Relaxed structures from a DFT study of Pd on Ti's site in Pb2ZrTiO6 (R3m)

They can include metastable forms and reference structures, such as a clean host or a free molecule. Learned potentials proposed many of the starting structures, and made any amorphous part.

A periodic cell (O78Pb26PdTi12Zr13), relaxed in r2SCAN with forces of up to 0.12 eV/Å left:
130
Lattice="11.4679 -3.3105 4.7477 8.6009 1.6552 -9.4954 2.867 8.2762 9.4954" pbc="T T T"
O 9.961 2.451 -7.607
Pd 8.603 1.66 -6.384
O 7.155 0.811 -5.291
O 10.056 0.818 -5.294
O 12.913 0.825 -5.318
O 15.782 0.829 -5.314
O 8.603 3.334 -5.286
Pb 11.405 3.282 -4.794
Zr 11.471 0.005 -3.873
Zr 17.19 0.015 -3.881
Zr 8.606 4.969 -3.871
O 12.98 -0.876 -2.873
O 15.677 -0.871 -2.879
O 18.704 -0.866 -2.855
O 5.732 1.757 -2.865
O 11.472 1.759 -2.864
O 17.206 1.763 -2.874
O 7.08 4.098 -2.864
O 10.123 4.096 -2.862
O 12.811 4.093 -2.867
Pb 8.608 1.664 -2.46
Pb 11.475 6.622 -2.45
Pb 14.338 1.67 -2.437
Ti 14.337 -1.65 -1.501
Ti 5.737 3.315 -1.505
Ti 11.472 3.313 -1.502
Ti 17.204 3.318 -1.504
O 2.848 0.007 -0.574
O 8.601 0.006 -0.576
O 14.329 0.007 -0.578
O 4.294 2.482 -0.563
O 7.167 2.486 -0.573
O 10.036 2.486 -0.571
O 12.902 2.487 -0.567
O 15.766 2.491 -0.576
O 18.638 2.498 -0.568
O 11.47 4.978 -0.56
O 17.197 4.975 -0.575
O 10.048 7.465 -0.572
O 12.889 7.465 -0.575
Pb 5.751 -0.003 -0.031
Pb 11.476 0.005 -0.037
Pb 17.262 -0.023 -0.046
Pb 8.597 4.963 -0.032
Pb 14.346 4.96 -0.033
Zr 2.886 1.667 0.866
Zr 8.603 1.657 0.87
Zr 14.349 1.651 0.876
Zr 11.471 6.609 0.866
Zr 17.209 6.624 0.879
O 11.47 -1.561 1.879
O 4.39 0.775 1.875
O 7.088 0.775 1.874
O 10.123 0.774 1.873
O 12.82 0.774 1.874
O 15.858 0.775 1.878
O 2.864 3.416 1.872
O 8.599 3.413 1.871
O 14.344 3.41 1.871
O 20.079 3.409 1.879
O 7.251 5.742 1.874
O 12.99 5.744 1.873
O 15.687 5.743 1.872
O 18.729 5.742 1.874
O 9.946 5.75 1.875
O 11.472 8.366 1.886
Pb 8.608 -1.647 2.301
Pb 14.344 -1.643 2.3
Pb 5.738 3.321 2.314
Pb 11.474 3.315 2.315
Pb 17.206 3.312 2.313
Pb 8.604 8.282 2.327
Pb 14.338 8.276 2.326
Ti 5.74 0.005 3.244
Ti 11.472 0.005 3.245
Ti 8.603 4.967 3.247
Ti 14.338 4.965 3.243
Ti 20.072 4.97 3.247
O 10.043 -0.843 4.174
O 12.898 -0.841 4.175
O 5.74 1.659 4.172
O 11.469 1.657 4.176
O 17.203 1.658 4.176
O 4.307 4.147 4.171
O 7.166 4.136 4.174
O 10.033 4.133 4.171
O 12.906 4.13 4.17
O 15.772 4.137 4.173
O 18.638 4.141 4.178
O 8.589 6.621 4.18
O 14.345 6.619 4.177
O 20.086 6.628 4.176
Pb 8.604 1.678 4.716
Pb 14.334 1.672 4.714
Pb 5.742 6.621 4.711
Pb 17.192 6.625 4.713
Pb 11.469 6.714 4.695
Zr 5.723 3.309 5.624
Zr 11.47 3.333 5.624
Zr 17.2 3.314 5.624
Zr 8.602 8.283 5.624
O 7.25 2.438 6.621
O 9.946 2.448 6.62
O 12.987 2.442 6.619
O 15.679 2.44 6.619
O 5.732 5.072 6.62
O 11.469 5.076 6.623
O 17.198 5.072 6.619
O 4.385 7.405 6.624
O 7.082 7.409 6.626
O 10.117 7.399 6.628
O 12.817 7.403 6.625
Pb 11.475 0.004 7.074
Pb 8.611 4.975 7.059
Pb 14.333 4.976 7.058
Ti 14.339 1.662 7.99
Ti 5.735 6.624 7.993
Ti 11.47 6.624 7.989
O 12.9 0.842 8.925
O 14.339 3.317 8.919
O 7.167 5.8 8.926
O 10.033 5.796 8.924
O 12.9 5.794 8.924
O 15.766 5.8 8.921
O 18.631 5.793 8.925
Pb 11.473 3.316 9.458
Zr 14.338 4.969 10.357
O 12.823 4.091 11.373
O 8.612 6.721 11.373
Pb 14.341 4.977 14.115

A periodic cell (O36Pb12PdTi5Zr6, charge +2), relaxed in r2SCAN with forces of up to 0.30 eV/Å left:
60
Lattice="5.7339 -6.621 -4.7477 -2.867 8.2762 -4.7477 5.7339 6.621 4.7477" pbc="T T T"
O 4.224 2.436 -7.573
Pd 2.861 1.632 -6.383
O 5.675 -1.645 -5.313
O 4.269 0.76 -5.333
O 3.033 3.281 -5.278
O 4.355 5.73 -5.275
O 1.449 5.754 -5.336
O 7.224 5.856 -5.338
Pb 2.907 -1.504 -4.768
Pb 5.503 3.224 -4.76
Zr 5.808 -0.053 -3.857
Zr 8.516 4.938 -3.901
Zr 2.819 4.969 -3.86
O 4.178 -0.848 -2.885
O 5.606 1.73 -2.878
O 7.015 4.038 -2.89
O 1.272 4.139 -2.862
O 2.931 6.704 -2.853
O 8.532 6.714 -2.891
O 1.531 9.006 -2.881
O 4.225 9.056 -2.888
O 7.21 -0.94 -2.802
O 4.327 4.056 -2.848
O 7.237 9.089 -2.809
Pb 2.945 1.606 -2.475
Pb 5.856 -3.34 -2.435
Pb 8.682 1.728 -2.444
Pb -0.012 6.563 -2.44
Pb 5.618 6.689 -2.43
Ti 2.889 -1.671 -1.5
Ti 8.623 -1.657 -1.491
Ti 0.025 3.294 -1.487
Ti 5.738 3.311 -1.507
Ti 2.829 8.289 -1.499
O 2.849 -0.007 -0.57
O 7.132 2.453 -0.566
O 10.021 2.47 -0.572
O 5.648 4.969 -0.583
O 7.188 7.365 -0.57
O 1.414 7.454 -0.551
O 4.304 7.495 -0.573
O 2.894 9.95 -0.584
O 8.616 -0.019 -0.541
O 1.407 2.493 -0.537
O 4.28 2.489 -0.533
O 4.317 12.404 -0.542
Pb 5.793 0.026 -0.051
Pb 2.962 4.878 -0.047
Pb 5.632 9.974 -0.032
Zr 2.901 1.619 0.858
Zr 8.615 1.694 0.853
Zr 5.722 6.638 0.864
O 2.848 3.384 1.881
O 8.526 3.44 1.856
O 4.2 5.757 1.87
O 7.208 5.752 1.906
O 5.671 8.387 1.886
O 4.303 10.687 1.868
Pb 5.798 3.333 2.282
Pb 5.72 6.541 4.568

A periodic cell (O36Pb12PdTi5Zr6, charge -4), relaxed in r2SCAN with forces of up to 0.11 eV/Å left:
60
Lattice="5.7339 -6.621 -4.7477 -2.867 8.2762 -4.7477 5.7339 6.621 4.7477" pbc="T T T"
O 3.154 0.045 -7.842
O 4.281 2.591 -7.738
Pb 2.86 4.449 -7.34
Pd 2.273 0.702 -6.093
O 5.7 -1.615 -5.347
O 4.658 0.951 -5.298
O 3.054 3.548 -5.308
O 7.202 5.89 -5.323
O 1.404 5.893 -5.213
O 4.343 5.994 -5.159
Pb 5.343 3.106 -5.087
Pb -2.786 8.269 -4.737
O 1.416 1.388 -4.429
Zr 8.543 4.841 -3.966
Zr 2.809 4.976 -3.874
Zr 5.74 -0.047 -3.845
O 4.17 9.047 -2.965
O 7.242 9.159 -3.016
O 4.124 -0.842 -2.901
O 1.346 3.957 -2.908
O 4.296 4.006 -2.866
O 7.239 -0.932 -2.836
O 5.727 1.716 -2.795
O 7.049 4.208 -2.797
O 2.887 6.722 -2.805
O 1.459 8.987 -2.771
Pb 8.744 1.502 -2.551
Pb 2.889 1.75 -2.551
Pb 5.711 6.514 -2.53
Pb -0.265 6.668 -2.511
Ti 5.756 3.301 -1.581
Ti 2.903 -1.664 -1.502
Ti 8.582 -1.691 -1.515
Ti -0.038 3.295 -1.512
Ti 2.843 8.235 -1.518
O 2.819 0.004 -0.568
O 8.555 0.086 -0.648
O 1.432 2.549 -0.578
O 5.591 5.008 -0.594
O 4.452 7.573 -0.631
O 2.938 9.941 -0.625
O 4.294 12.417 -0.603
O 4.347 2.539 -0.519
O 7.123 2.598 -0.525
O 10.008 2.605 -0.494
O 1.689 7.377 -0.366
Pb 5.862 -0.129 -0.094
Pb 8.608 4.927 -0.121
Pb 5.77 9.847 -0.107
Pb 2.849 4.968 -0.044
Zr 3.006 1.666 0.805
Zr 8.552 1.685 0.809
Zr 5.756 6.626 0.813
O 4.118 5.847 1.818
O 2.892 3.407 1.924
O 7.148 5.6 1.856
O 4.366 10.76 1.875
O 8.546 3.327 2.014
O 5.385 8.319 2.055
Pb 5.907 3.402 2.257

A periodic cell (O78Pb26PdTi12Zr13, charge -4), relaxed in r2SCAN:
130
Lattice="11.4679 -3.3105 4.7477 8.6009 1.6552 -9.4954 2.867 8.2762 9.4954" pbc="T T T"
Pb 8.635 1.678 -9.422
Pd 8.009 0.678 -6.063
O 10.351 0.942 -5.278
O 8.767 3.571 -5.285
O 13.097 0.719 -5.208
Pb 11.076 3.121 -5.064
O 7.115 1.386 -4.423
Zr 17.126 0.032 -3.923
Zr 11.476 -0.012 -3.836
Zr 8.616 5.012 -3.845
O 18.704 -0.733 -3
O 15.634 -0.855 -2.918
O 17.159 1.783 -2.855
O 7.109 3.947 -2.926
O 12.98 -0.941 -2.831
O 11.546 1.74 -2.81
O 10.07 4.034 -2.823
O 12.821 4.196 -2.756
Pb 8.603 1.735 -2.563
O 5.426 1.623 -2.548
Pb 14.308 1.698 -2.432
Pb 11.514 6.586 -2.448
Ti 14.333 -1.66 -1.496
Ti 5.737 3.307 -1.529
Ti 11.469 3.278 -1.532
Ti 17.236 3.298 -1.505
O 2.916 0.036 -0.584
O 14.3 0.039 -0.594
O 12.929 2.534 -0.551
O 7.214 2.559 -0.578
O 15.706 2.57 -0.59
O 11.394 4.979 -0.586
O 17.13 5.002 -0.592
O 12.968 7.351 -0.615
O 8.5 -0.027 -0.545
O 10.111 2.475 -0.49
O 10.047 7.525 -0.537
O 18.555 2.557 -0.445
O 4.301 2.729 -0.426
Pb 17.396 -0.037 -0.154
Pb 5.86 -0.072 -0.067
Pb 8.555 4.921 -0.05
Pb 14.392 4.874 -0.072
Pb 11.493 0.028 -0.022
Zr 2.981 1.699 0.838
Zr 8.611 1.662 0.84
Zr 11.475 6.512 0.836
Zr 14.4 1.626 0.866
Zr 17.183 6.631 0.884
O 11.782 8.318 1.688
O 1.415 0.927 1.771
O 7.055 0.86 1.84
O 11.485 -1.522 1.877
O 4.352 0.724 1.948
O 10.1 0.773 1.863
O 15.897 0.795 1.878
O 12.777 0.886 1.852
O 8.648 3.422 1.869
O 14.361 3.391 1.87
O 7.2 5.658 1.867
O 12.955 5.673 1.909
O 15.678 5.73 1.871
O 18.677 5.712 1.859
O 9.892 5.836 1.892
O 2.849 3.405 2
O 20.044 3.442 1.965
Pb 14.503 -1.788 2.245
Pb 8.612 -1.594 2.283
Pb 11.547 3.163 2.293
Pb 5.762 3.368 2.315
Pb 17.208 3.377 2.314
Pb 8.58 8.18 2.261
Pb 14.134 8.406 2.286
Ti 14.313 4.972 3.244
Ti 5.704 0.011 3.253
Ti 11.501 -0.033 3.259
Ti 8.624 4.939 3.252
Ti 20.086 4.989 3.262
O 7.267 -0.705 4.103
O 17.298 1.724 4.115
O 20.017 6.69 4.121
O 10.046 -0.791 4.151
O 12.927 -0.733 4.208
O 5.744 1.676 4.176
O 11.447 1.682 4.167
O 7.193 4.097 4.157
O 12.948 4.059 4.194
O 10.038 4.166 4.214
O 15.793 4.156 4.16
O 18.632 4.207 4.203
O 4.377 4.271 4.173
O 8.506 6.609 4.191
O 14.3 6.592 4.208
Pb 8.543 1.675 4.708
Pb 14.355 1.65 4.713
Pb 5.7 6.562 4.683
Pb 11.468 6.563 4.671
Pb 17.148 6.63 4.707
Zr 5.661 3.279 5.612
Zr 17.212 3.324 5.609
Zr 8.607 8.254 5.616
Zr 11.477 3.27 5.651
O 15.692 2.427 6.558
O 7.224 2.458 6.588
O 9.904 2.497 6.65
O 5.804 5.084 6.584
O 4.328 7.343 6.649
O 10.044 7.258 6.63
O 12.748 7.445 6.609
O 6.967 7.494 6.596
O 13.025 2.468 6.653
O 11.527 4.984 6.722
O 17.145 5.042 6.679
Pb 11.48 -0.48 6.931
Pb 8.611 4.893 7.039
Pb 14.327 4.906 7.05
Ti 14.293 1.646 8.014
Ti 5.75 6.607 7.981
Ti 11.475 6.605 7.981
O 14.412 3.407 8.88
O 10.05 5.765 8.945
O 7.215 5.853 8.899
O 12.946 5.856 8.925
O 18.72 5.875 8.904
O 15.837 5.832 9.02
O 12.975 1.05 9.139
Pb 11.464 3.32 9.475
Zr 14.35 4.982 10.387
O 12.784 4.117 11.33
O 8.711 6.734 11.36

A periodic cell (O36Pb12PdTi5Zr6, charge -4), relaxed in r2SCAN with forces of up to 0.12 eV/Å left:
60
Lattice="5.7339 -6.621 -4.7477 -2.867 8.2762 -4.7477 5.7339 6.621 4.7477" pbc="T T T"
Pb 2.872 1.688 -9.456
O 4.403 2.294 -7.752
Pd 2.419 2.004 -5.355
O 3.502 3.714 -5.39
O 1.337 5.526 -5.352
O 7.021 5.592 -5.37
O 4.323 0.388 -5.316
O 4.226 6.16 -5.277
O 6.017 -1.812 -5.158
Pb 0.137 3.348 -4.898
Pb 5.795 3.263 -4.922
Zr 5.732 -0.053 -3.899
Zr 2.893 5.012 -3.892
O 8.399 6.628 -3.139
O 5.606 1.755 -2.989
O 2.724 6.789 -2.95
O 7.267 9.26 -3.037
O 1.644 -0.687 -2.874
O 7.459 -0.662 -2.931
O 1.438 3.999 -2.856
O 4.294 8.967 -2.893
O 1.591 9.225 -2.889
O 4.355 -1.012 -2.779
O 7.146 4.078 -2.831
O 4.437 4.244 -2.823
O -1.311 4.284 -2.739
Pb 6.06 6.683 -2.714
Pb 5.738 -3.541 -2.575
Pb 2.786 1.646 -2.628
Pb 8.613 1.607 -2.496
Pb -0.299 6.835 -2.529
Ti 2.898 -1.665 -1.557
Ti 5.707 3.34 -1.564
Ti 2.876 8.207 -1.568
Ti 8.578 -1.651 -1.533
Ti 0.014 3.334 -1.514
O 7.109 2.288 -0.711
O 7.01 6.948 -0.704
O 8.789 0.029 -0.636
O 1.384 2.326 -0.608
O 4.29 2.491 -0.627
O 9.998 2.579 -0.62
O 1.364 7.498 -0.646
O 2.892 9.863 -0.597
O 4.222 12.465 -0.648
O 3.066 -0.146 -0.493
O 4.171 7.311 -0.523
O 5.773 4.739 -0.379
Pb 8.559 5.141 -0.268
Pb 5.724 0.017 -0.125
Pb 2.829 4.989 -0.114
Zr 2.918 1.681 0.766
Zr 8.541 1.731 0.785
Zr 2.944 11.469 0.767
Zr 5.699 6.602 0.854
O 2.654 3.413 1.828
O 8.404 3.417 1.843
O 5.617 8.373 1.828
O 4.345 5.536 1.89
Pb 5.722 3.347 2.209

A periodic cell (O36Pb12PdTi5Zr6, charge -4), relaxed in r2SCAN:
60
Lattice="5.7339 -6.621 -4.7477 -2.867 8.2762 -4.7477 5.7339 6.621 4.7477" pbc="T T T"
O 4.55 2.499 -7.356
Pd 2.522 2.405 -7.23
Pb 2.878 -1.161 -5.391
O 4.357 5.616 -5.309
O 1.435 5.693 -5.26
O 7.183 5.72 -5.332
O 4.49 0.712 -5.206
Pb 5.3 3.175 -5.202
O 5.796 -1.822 -5.041
O 3.019 3.248 -4.8
Zr 8.535 4.95 -4.036
Zr 2.798 5.067 -3.864
Zr 5.731 0.023 -3.803
Pb 2.661 1.706 -3.122
O 3.905 9.433 -2.951
O 0.15 1.754 -2.851
O 3.161 6.845 -2.896
O 2.993 -3.188 -2.844
O 5.791 1.793 -2.849
O 8.796 6.507 -2.809
O 7.295 -0.821 -2.722
O 4.213 -0.747 -2.654
O 7.232 4.075 -2.675
O 1.392 8.992 -2.689
Pb 5.579 -3.14 -2.594
Pb 8.494 1.926 -2.601
O 1.449 4.191 -2.607
O 4.401 4.239 -2.615
Pb 5.632 6.721 -2.619
Pb -0.32 6.918 -2.641
O 6.279 8.897 -2.33
Ti 2.814 -1.568 -1.557
Ti -0.002 3.41 -1.56
Ti 5.684 3.389 -1.593
Ti 2.773 8.319 -1.589
Ti 8.578 -1.655 -1.477
O 7.204 2.299 -0.619
O 10.07 2.304 -0.615
O 4.414 7.395 -0.628
O 4.379 12.167 -0.562
O 1.35 2.352 -0.462
O 1.615 7.29 -0.457
O 4.491 2.349 -0.437
O 2.743 -0.188 -0.272
O 8.546 -0.207 -0.251
O 5.812 4.797 -0.295
O 3.014 9.734 -0.348
Pb 5.647 10.034 -0.287
Pb 5.841 0.275 -0.177
O 7.324 7.241 -0.198
Pb 2.745 5.135 -0.09
Zr 2.891 1.748 0.724
Zr 8.607 1.756 0.83
Zr 5.662 6.637 0.82
O 2.915 3.443 1.829
Pb 5.766 3.479 2.038
O 4.195 5.814 2.008
O 4.383 10.675 2.012
O 7.121 5.678 2.136
Pb 5.712 6.922 4.321

A periodic cell (O78Pb26PdTi12Zr13, charge -4), relaxed in r2SCAN:
130
Lattice="11.4679 -3.3105 4.7477 8.6009 1.6552 -9.4954 2.867 8.2762 9.4954" pbc="T T T"
O 10.403 2.424 -7.309
Pd 8.358 2.397 -7.237
O 15.816 0.817 -5.346
O 13.055 0.73 -5.153
O 10.171 0.677 -5.137
Pb 11.06 3.195 -5.116
O 7.283 0.563 -4.938
O 8.773 3.227 -4.867
Zr 17.149 0.013 -3.913
Zr 11.468 -0.017 -3.779
Pb 8.409 1.699 -3.168
O 15.396 -0.634 -2.976
O 5.864 1.734 -2.859
O 17.383 1.76 -2.916
O 12.863 -1.142 -2.754
O 11.551 1.698 -2.741
O 12.934 4.043 -2.681
O 7.126 4.147 -2.713
O 10.158 4.217 -2.667
Pb 11.197 6.621 -2.613
Pb 14.248 1.778 -2.463
O 17.844 -1.035 -2.33
Ti 11.391 3.313 -1.568
Ti 14.303 -1.674 -1.518
Ti 5.742 3.34 -1.531
Ti 17.179 3.342 -1.506
O 4.376 2.323 -0.587
O 15.836 2.372 -0.575
O 18.672 2.469 -0.58
O 10.083 7.382 -0.578
O 14.393 -0.108 -0.469
O 12.967 2.398 -0.496
O 7.127 2.471 -0.453
O 17.194 4.906 -0.508
O 13.046 7.259 -0.459
O 8.656 -0.162 -0.355
O 2.791 -0.101 -0.429
O 10.195 2.369 -0.418
O 11.619 4.816 -0.395
Pb 17.054 -0.101 -0.234
Pb 5.744 0.093 -0.062
Pb 11.357 0.146 -0.105
Pb 8.424 5.013 -0.134
Pb 14.12 4.953 -0.139
Zr 2.927 1.742 0.806
Zr 8.579 1.716 0.768
Zr 11.417 6.602 0.763
Zr 14.335 1.653 0.875
Zr 19.966 1.713 0.851
Zr 17.138 6.643 0.9
O 11.616 -1.61 1.915
O 7.206 0.692 1.917
O 10.13 0.695 1.915
O 4.511 0.8 1.88
O 8.693 3.34 1.933
O 14.495 3.318 1.947
O 3.013 3.41 1.91
O 20.255 3.407 1.926
O 7.249 5.614 1.891
O 10.015 5.65 1.929
O 12.97 5.561 1.928
O 12.88 0.719 1.968
O 15.806 0.682 1.982
O 18.669 5.638 1.967
O 15.741 5.662 1.978
Pb 8.467 -1.388 2.11
O 11.682 8.085 2.051
Pb 14.224 -1.476 2.221
Pb 11.329 3.518 2.179
Pb 14.003 8.481 2.245
Pb 5.67 3.389 2.297
Pb 17.031 3.438 2.28
Pb 8.578 8.352 2.307
Ti 11.435 0.073 3.22
Ti 14.302 5.011 3.238
Ti 20.01 4.99 3.224
Ti 5.698 0.013 3.262
Ti 8.576 4.962 3.265
O 10.103 -0.973 4.17
O 12.899 -0.916 4.227
O 5.801 1.62 4.216
O 7.244 4.023 4.226
O 12.995 3.979 4.229
O 18.726 3.967 4.201
O 10.053 4.09 4.196
O 15.803 4.058 4.235
O 4.387 4.181 4.205
Pb 11.502 7.088 4.214
O 11.446 1.549 4.314
O 17.201 1.584 4.287
O 8.524 6.541 4.268
O 14.364 6.503 4.306
Pb 11.366 -3.067 4.35
O 20.114 6.488 4.358
Pb 8.538 1.778 4.65
Pb 14.334 1.892 4.665
Pb 5.625 6.554 4.745
Pb 17.128 6.795 4.655
Zr 5.656 3.272 5.634
Zr 11.451 3.409 5.608
Zr 17.214 3.347 5.656
Zr 8.54 8.23 5.677
O 7.25 2.34 6.632
O 13.02 2.436 6.659
O 9.948 2.498 6.653
O 15.732 2.475 6.69
O 5.875 4.991 6.66
O 17.486 5.05 6.675
O 4.338 7.242 6.691
O 7 7.397 6.699
Pb 11.29 0.188 6.843
O 11.564 4.978 6.798
O 12.809 7.381 6.766
O 9.927 7.257 6.92
Pb 14.169 5.053 7.034
Pb 8.506 5.036 7.053
Ti 11.415 6.671 7.947
Ti 14.291 1.653 7.994
Ti 5.687 6.628 8.036
O 7.258 5.808 8.942
O 18.784 5.893 8.916
O 13.006 0.706 8.978
O 14.345 3.219 9.031
O 15.912 5.633 9.009
O 12.968 5.716 8.972
O 10.161 5.607 9.097
Pb 11.412 3.559 9.357
Zr 14.333 4.97 10.376
O 12.812 4.11 11.423
O 8.691 6.684 11.425

A periodic cell (O78Pb26PdTi12Zr13, charge -1, atomic moments summing to 1 μB), relaxed in r2SCAN:
130
Lattice="11.4679 -3.3105 4.7477 8.6009 1.6552 -9.4954 2.867 8.2762 9.4954" pbc="T T T"
O 9.894 2.618 -7.584
Pd 8.587 1.666 -6.362
O 7.196 0.646 -5.285
O 12.979 0.746 -5.285
O 10.151 0.95 -5.279
O 8.388 3.543 -5.247
Pb 11.34 3.261 -4.812
Zr 11.458 0.005 -3.874
Zr 17.187 0.027 -3.879
Zr 8.575 5.004 -3.819
O 12.915 -0.963 -2.866
O 18.595 -1.001 -2.864
O 15.602 -0.735 -2.873
O 5.885 1.775 -2.868
O 11.592 1.774 -2.871
O 10.048 4.01 -2.864
O 12.744 4.226 -2.85
O 17.333 1.768 -2.836
O 6.984 4.262 -2.82
Pb 8.576 1.624 -2.463
Pb 11.457 6.587 -2.475
Pb 14.34 1.652 -2.443
Ti 14.331 -1.645 -1.497
Ti 5.718 3.346 -1.489
Ti 11.463 3.286 -1.509
Ti 17.204 3.336 -1.495
O 8.464 0.023 -0.576
O 14.213 0.016 -0.569
O 4.35 2.38 -0.55
O 10.078 2.39 -0.575
O 15.803 2.431 -0.566
O 7.21 2.606 -0.556
O 12.938 2.579 -0.556
O 11.322 4.956 -0.591
O 17.032 5.019 -0.586
O 12.956 7.309 -0.628
O 10.089 7.573 -0.57
O 2.69 -0.002 -0.542
O 18.659 2.72 -0.5
Pb 14.375 4.937 -0.054
Pb 5.729 0.019 -0.035
Pb 11.479 0.011 -0.038
Pb 17.293 -0.015 -0.049
Pb 8.554 4.938 -0.033
Zr 11.46 6.531 0.84
Zr 14.354 1.647 0.878
Zr 2.863 1.691 0.872
Zr 8.594 1.652 0.869
Zr 17.183 6.65 0.879
O 11.714 8.304 1.712
O 11.6 -1.534 1.886
O 4.3 0.678 1.884
O 10.068 0.705 1.879
O 15.775 0.661 1.906
O 7.004 0.919 1.876
O 12.757 0.903 1.876
O 2.964 3.438 1.899
O 8.722 3.42 1.858
O 14.474 3.4 1.883
O 20.202 3.49 1.896
O 7.169 5.635 1.88
O 12.932 5.612 1.877
O 18.641 5.672 1.878
O 15.628 5.833 1.873
O 9.865 5.878 1.891
Pb 8.574 -1.681 2.302
Pb 14.312 -1.632 2.303
Pb 5.748 3.327 2.297
Pb 11.462 3.254 2.31
Pb 17.16 3.373 2.307
Pb 8.634 8.292 2.32
Pb 14.246 8.315 2.297
Ti 14.308 4.981 3.245
Ti 5.707 0.012 3.255
Ti 11.453 0.003 3.262
Ti 8.595 4.977 3.254
Ti 20.063 4.972 3.256
O 10.08 -0.888 4.19
O 7.218 -0.692 4.201
O 12.957 -0.707 4.182
O 5.603 1.678 4.171
O 11.366 1.677 4.18
O 17.076 1.664 4.211
O 7.218 4.024 4.158
O 12.96 4.037 4.181
O 18.68 4.077 4.192
O 10.073 4.235 4.181
O 15.814 4.243 4.184
O 4.354 4.291 4.185
O 8.45 6.602 4.21
O 14.225 6.623 4.186
O 19.943 6.658 4.176
Pb 8.577 1.681 4.709
Pb 14.302 1.707 4.714
Pb 5.72 6.626 4.703
Pb 17.188 6.642 4.712
Pb 11.432 6.731 4.695
Zr 5.695 3.303 5.611
Zr 11.447 3.348 5.632
Zr 17.192 3.335 5.632
Zr 8.581 8.295 5.631
O 7.176 2.346 6.601
O 12.926 2.386 6.624
O 9.868 2.578 6.632
O 15.607 2.584 6.628
O 5.895 5.084 6.594
O 11.597 5.089 6.641
O 17.312 5.088 6.632
O 4.306 7.301 6.623
O 10.036 7.3 6.636
O 6.997 7.548 6.644
O 12.729 7.547 6.63
Pb 8.536 4.977 7.037
Pb 11.463 -0.015 7.103
Pb 14.313 4.96 7.052
Ti 14.322 1.675 8.001
Ti 5.711 6.628 7.993
Ti 11.448 6.617 7.996
O 14.224 3.358 8.924
O 10.078 5.728 8.945
O 15.812 5.738 8.938
O 7.207 5.927 8.933
O 12.941 5.924 8.94
O 18.676 5.902 8.932
O 12.944 0.829 8.963
Pb 2.874 8.194 9.406
Pb 11.455 3.32 9.453
Zr 14.322 4.985 10.371
O 12.742 4.263 11.391
O 8.736 6.744 11.385

A periodic cell (O36Pb12PdTi5Zr6, charge +1, atomic moments summing to 0.9 μB), relaxed in r2SCAN with forces of up to 0.29 eV/Å left:
60
Lattice="5.7339 -6.621 -4.7477 -2.867 8.2762 -4.7477 5.7339 6.621 4.7477" pbc="T T T"
O 4.225 2.432 -7.594
Pd 2.863 1.648 -6.377
O 5.718 -1.651 -5.297
O 4.271 0.759 -5.321
O 2.957 3.322 -5.295
O 1.438 5.788 -5.311
O 4.315 5.802 -5.286
O 7.174 5.779 -5.327
Pb 2.903 -1.503 -4.793
Pb 5.643 3.294 -4.784
Zr 5.799 -0.02 -3.86
Zr 2.845 4.944 -3.869
Zr 8.569 4.981 -3.895
O 4.185 -0.819 -2.875
O 5.614 1.751 -2.872
O 7.091 4.011 -2.875
O 1.308 4.101 -2.852
O 4.394 4.123 -2.853
O 2.886 6.698 -2.868
O 8.549 6.709 -2.855
O 1.524 9.023 -2.869
O 4.246 9.013 -2.862
O 7.259 -0.871 -2.827
O 7.257 9.105 -2.838
Pb 2.989 1.587 -2.483
Pb 8.674 1.794 -2.462
Pb 5.613 6.662 -2.456
Pb 5.829 -3.345 -2.43
Pb 0.019 6.615 -2.432
Ti 2.886 -1.672 -1.5
Ti 8.609 -1.634 -1.484
Ti 0.03 3.309 -1.489
Ti 5.751 3.324 -1.509
Ti 2.847 8.316 -1.497
O 2.869 0.006 -0.577
O 7.145 2.457 -0.551
O 10.038 2.461 -0.558
O 5.714 4.963 -0.573
O 4.279 7.433 -0.563
O 1.41 7.465 -0.559
O 4.313 12.404 -0.551
O 8.66 -0.013 -0.536
O 1.38 2.444 -0.532
O 4.28 2.508 -0.544
O 7.173 7.43 -0.538
O 2.899 9.926 -0.549
Pb 5.759 -0.029 -0.038
Pb 2.929 4.945 -0.038
Pb 5.696 9.957 -0.033
Zr 2.904 1.649 0.848
Zr 8.582 1.701 0.857
Zr 5.738 6.646 0.853
O 2.814 3.394 1.876
O 8.586 3.44 1.871
O 4.257 5.683 1.875
O 7.213 5.729 1.898
O 5.654 8.374 1.892
O 4.333 10.689 1.883
Pb 5.747 3.442 2.284
Pb 5.708 6.696 4.587
